Computed values

FeNdSi (space group P4/nmm, tetragonal), -1.5% equibiaxial strain in (001)
functional: PBE
atomic volume: 18.6 A^3/atom

RuSr<sub>2</sub>O<sub>2</sub>S<sub>2</sub> (space group I4/mmm, tetragonal), -1.5% equibiaxial strain in (110)
functional: CHGNet 0.3.0 (machine-learned potential)
atomic volume: 17.7 A^3/atom

Li<sub>8</sub>GeO<sub>6</sub> (space group P6<sub>3</sub>cm, hexagonal), uniaxially strained by +1.5% along [1-100]
functional: PET-OMAD-S (machine-learned potential)
atomic volume: 9.3 A^3/atom
expt.: unstrained Li8GeO6 (P63cm): volume 9.37 Å³/atom (diffraction)

PbSnSeTe (space group P4/mmm), -1% uniaxial strain along [110]
functional: PET-OMat-S (machine-learned potential)
atomic volume: 31.6 A^3/atom

AgMgCaN (space group F-43m, cubic)
functional: PBEsol
atomic volume: 16.8 A^3/atom

V<sub>4</sub>NbSi<sub>3</sub> (space group I4/mcm, tetragonal), +1.2% equibiaxial strain in (001)
functional: PBEsol
atomic volume: 13.6 A^3/atom

ordered Hg<sub>0.5</sub>Zn<sub>0.5</sub>S<sub>0.5</sub>Se<sub>0.5</sub> (space group R3m, rhombohedral), +1% equibiaxial strain in (0001)
functional: PBEsol
atomic volume: 24.1 A^3/atom

ordered Hf<sub>0.25</sub>Ti<sub>0.75</sub>O<sub>2</sub> (space group Pm, monoclinic), -1% equibiaxial strain in (001)
functional: PBEsol
atomic volume: 17.3 A^3/atom

In<sub>6</sub>P<sub>5</sub>As (space group Pmm2, orthorhombic)
functional: LDA
atomic volume: 25.3 A^3/atom

Te<sub>3</sub>MoO<sub>12</sub> (space group Im-3m, cubic)
functional: MACE-MPA-0 (machine-learned potential)
atomic volume: 13.9 A^3/atom

GaInSe<sub>3</sub> (space group R-3, rhombohedral)
functional: BLYP
atomic volume: 26.9 A^3/atom

FeBaO<sub>3</sub> (space group Pm-3m, cubic), spin polarisation off
functional: r2SCAN
atomic volume: 11.5 A^3/atom
expt.: FeBaO3 (R3m): volume 13.08 Å³/atom (293 K, diffraction)

Fe<sub>4</sub>Sc<sub>4</sub>Ge<sub>7</sub> (space group Fmmm, orthorhombic)
functional: PBE
atomic volume: 15.6 A^3/atom

C15 Al<sub>2</sub>Lu, +0.75% equibiaxial strain in (001)
functional: PBE
atomic volume: 19.7 A^3/atom

Co3Fe (space group P4/mmm)
functional: EAM (force field)
remark: not the ground state
atomic volume: 11.3 A^3/atom

ordered PbS<sub>0.25</sub>Se<sub>0.5</sub>Te<sub>0.25</sub> (space group C2/m, monoclinic), uniaxially strained by -1% along [010]
functional: PET-MAD-S 1.6 (machine-learned potential)
atomic volume: 30.1 A^3/atom

ordered Sc<sub>0.8</sub>In<sub>0.2</sub>N (space group C2/m, monoclinic)
functional: PBEsol
atomic volume: 11.4 A^3/atom

CdZnO2 (space group P3m1), +4.5% biaxial strain in the (0001) plane
functional: PBE+D4
atomic volume: 14.8 A^3/atom

Nb2CGe MAX phase (space group P63/mmc)
functional: PET-OMat-S (machine-learned potential)
atomic volume: 14.6 A^3/atom

SnPb<sub>2</sub>S<sub>2</sub>Se (space group I4mm, tetragonal), uniaxially strained by +1.5% along [100]
functional: PBEsol
atomic volume: 26.1 A^3/atom

ordered Ta<sub>0.5</sub>Nb<sub>0.5</sub>P (space group Imm2, orthorhombic), Imm2 ordering, 33% unlike pairs
functional: PET-OMat-S+D3(BJ) (machine-learned potential)
atomic volume: 15.5 A^3/atom

Hf<sub>2</sub>InLiO<sub>6</sub> (space group Pmm2, orthorhombic)
functional: MACE-MPA-0 (machine-learned potential)
atomic volume: 14.6 A^3/atom

H2HgSnO4 (space group Pmc21)
functional: PBEsol
atomic volume: 10.9 A^3/atom

VMnN<sub>2</sub>Br<sub>2</sub> (space group P-6m2, hexagonal), +1.5% equibiaxial strain in (0001)
functional: rev-vdW-DF2
atomic volume: 17.5 A^3/atom